Computed values

Within BEEF-vdW, B2 MgAg [Pm-3m] is found to have a compression modulus of 59 GPa. In experiments on it, the bulk modulus is 66 GPa.
rhombohedral dibismuth triselenide [R-3m] was studied in r²SCAN, where its compression modulus equals 23 GPa. Measurements on it find a bulk modulus of 32.9 GPa (powder, equation-of-state fit).
rock-salt ytterbium(III) phosphide was studied in vdW-DF3-opt2, where its compression modulus equals 71 GPa. Experimentally, YbP (Fm-3m) has a bulk modulus of 104 GPa (295 K, synchrotron powder X-ray diffraction under pressure).
Within vdW-DF3-opt2, B2 CoAl [Pm-3m] is found to have a compression modulus of 188 GPa. In the lab, it shows a bulk modulus of 162 GPa (CsCl type).
Within HSE06, CoP3 [Im-3] is found to have a compression modulus of 160 GPa. In the lab, it shows a bulk modulus of 152 GPa (skutterudite).
Within PET-MAD, Reuss's bound at 300 K, on a structure that the potential relaxed and DFT didn't, V2AlC MAX phase [P63/mmc] is found to have a compression modulus of 160 GPa. In experiments on it, the bulk modulus is 201 GPa (MAX phase).
rock-salt LaTe [Fm-3m] was studied in vdW-DF3-opt2, where its compression modulus equals 60 GPa. Measurements on it find a bulk modulus of 60.6 GPa.
Within r2SCAN, Reuss's bound at 300 K, beryllium orthosilicate [R-3] is found to have a compression modulus of 183 GPa. In the lab, it shows a bulk modulus of 201 GPa (high-pressure X-ray diffraction).
Ti2AlN [P63/mmc] was studied in revPBE+D3, where its compression modulus equals 175 GPa. As measured, it has a bulk modulus of 176.3 GPa (ultrasonic pulse echo).
Within LAK, akermanite dicalcium magnesium disilicate is found to have a compression modulus of 101 GPa. Experimentally, Ca2MgSi2O7 (P-421m) has a bulk modulus of 99 GPa (powder, synchrotron X-ray diffraction below about 1.7 GPa).
chalcopyrite CdGeAs2 [I-42d] was studied in r2SCAN+rVV10, where its compression modulus equals 64 GPa. As measured, it has a bulk modulus of 70 GPa.
caesium dihydrogen phosphate [P21/m] was studied in r2SCAN+rVV10, Reuss's bound, as under hydrostatic pressure, where its compression modulus equals 25 GPa.
fcc calcium metal was studied in HSEsol, where its compression modulus equals 17 GPa. Measurements on it find a bulk modulus of 17 GPa (fcc).
Within r2SCAN+rVV10, K2Cd(CN)4 [Fd-3m] is found to have a compression modulus of 18 GPa.
scheelite hafnium germanate was studied in BLYP, where its compression modulus equals 195 GPa. In the lab, it shows a bulk modulus of 242 GPa.
beryl (Be3Al2Si6O18) was studied in rVV10, where its compression modulus equals 169 GPa. In the lab, it shows a bulk modulus of 181 GPa (beryl, single crystal, 298 K, adiabatic).
Within r2SCAN+D3, LaFe4Sb12 [Im-3] is found to have a compression modulus of 86 GPa. As measured, it has a bulk modulus of 88.9 GPa (polycrystal, experimental value quoted from Recknagel et al.).
scheelite lutetium lithium fluoride was studied in B3LYP, where its compression modulus equals 86 GPa. When it is measured, the bulk modulus is 85 GPa (scheelite, 298 K, Birch-Murnaghan fit, synchrotron powder XRD).
Within PBE+D3, BaB6 [Pm-3m] is found to have a compression modulus of 152 GPa.
C-type scandium sesquioxide was studied in HSEsol, where its compression modulus equals 193 GPa. Experiment gives it a bulk modulus of 189 GPa (powder, equation of state).
Within vdW-DF-cx, dimolybdenum nitride [I41/amd] is found to have a compression modulus of 320 GPa. In experiments on Mo2N (phase not stated), the bulk modulus is 301 GPa.
Within BEEF-vdW, hcp Ho [P63/mmc] is found to have a compression modulus of 45 GPa. In experiments on Ho (P63/mmc), the bulk modulus is 39.6 GPa.
europium hexaboride [Pm-3m] was studied in r²SCAN, where its compression modulus equals 159 GPa. Experimentally, it has a bulk modulus of 157 GPa (single crystal, 298 K, X-ray compression).
antifluorite diberyllium boride was studied in MS2, where its compression modulus equals 152 GPa. As measured, it has a bulk modulus of 152 GPa (ceramic, contains BeO and BeB2 impurities, some porosity).